DFT results

* orthorhombic silver copper sulfide (Pnma): GGA-PBE theoretical band gap 0.55 eV [experiment: AgCuS (room-temperature orthorhombic (beta), Cmc21): band gap 0.9 eV (optical diffuse reflectance)]
* cubic hafnium silicate (F-43m): HSE06@PBE theoretical band gap 6.41 eV [experiment: HfSiO4 (amorphous): band gap 6.0 eV]